Computed values

- ZrCuAl (space group Imma): r2SCAN meta-GGA calculated band gap 0.00 eV
- SrBiO2Br (space group Cmcm): HSE06 hybrid DFT calculated lowest direct bandgap 4.49 eV, ρ 6.34 g/cm³, energy relative to the most stable decomposition products -66 meV/atom
- Ba2Se2S (space group I4_1md): HSE06 hybrid DFT calculated band gap 1.58 eV
- ThCoAsN (space group P4/nmm): r2SCAN meta-GGA ρ 9.23 g/cm³, energy relative to the most stable decomposition products -68 meV/atom, energy of cohesion 5.81 eV per atom, N(EF) 0.25 per eV per atom
- 2H-ZnS, temperature: 900, doping: 20: r²SCAN's bands with HSE06's correction to the gap (without spin-orbit coupling) calculated band gap of the band structure used (negative for band overlap) 3.35 eV
- ZnInGaSe4 (space group I-4): r²SCAN, of the electrons alone, at long wavelengths index of refraction 2.610, double refraction 0.033
- KYSiS4 (space group P21): r²SCAN+rVV10 electron density-of-states effective mass 2.24 m0, electron effective mass in the lightest direction 0.90 m0, electron effective mass in the heaviest direction 5.97 m0, splitting between the lowest and next conduction bands at the conduction band minimum 0.55 eV, DOS effective mass md* for holes 3.92 m0, effective hole mass mh* along the direction of smallest mass 0.65 m0
- CsAg2Bi (space group R-3m): r²SCAN+rVV10 magnetic moment per atom 0.00 μB/atom
- HoMgIn (space group P-62m): a learned potential, Reuss's bound at 300 K, on a structure that the potential relaxed and DFT didn't bulk modulus in the Reuss approximation at 300 K computed with a machine-learned force field 57.2 GPa
- LiSc(SO4)2 (space group P-4): r²SCAN+rVV10 magnetic moment per atom 0.00 μB/atom
- Tl2PdSe2 (space group Immm): r²SCAN+rVV10 calculated band gap 0.00 eV
- zinc-blende GaP (space group F-43m): at 0 K, r²SCAN+rVV10 largest clamped electro-optic coefficient 1.55 pm/V, clamped Pockels figure of merit n³r maximised over direction 44.0 pm/V, maximum clamped EO figure of merit n³r/εr (εr in the field direction) 3.89 pm/V
- NaBi2 (space group P4/mmm): r²SCAN+rVV10 magnetic moment per atom 0.00 μB/atom
- monoclinic LiMnO2 (space group C2/m): r²SCAN+U E_form -2.16 eV per atom; vs lab value: LiMnO2 (Pmmn): formation enthalpy -839.4 kJ/mol (powder, 300 K)
- CuMgAuO4 (space group Imma), temperature: 300: Boltzmann equation in PET-MAD, on a structure that the potential relaxed and DFT didn't direction-averaged lattice thermal conductivity at 300 K from the phonon BTE with a machine-learning interatomic potential 17.46 W/(m·K), phonon thermal conductivity in the direction of highest conductivity at 300 K from Boltzmann transport calculations with an ML potential 25.48 W/(m·K), κL along the lowest-κ direction at 300 K (MLIP, BTE) 2.36 W/(m·K), MLIP-based Boltzmann-transport lattice thermal conductivity anisotropy (highest/lowest direction) at 300 K 10.79, average lattice thermal conductivity without isotope scattering at 300 K from the Boltzmann transport equation with a machine-learned interatomic potential 17.74 W/(m·K), MLIP-predicted mean relative line width of the phonon modes at 300 K from the Peierls-Boltzmann equation 1.4 %
- Sr2Rh3Ir2B4 (space group Fmmm): linear response in r²SCAN r2SCAN electron-phonon coupling strength 0.82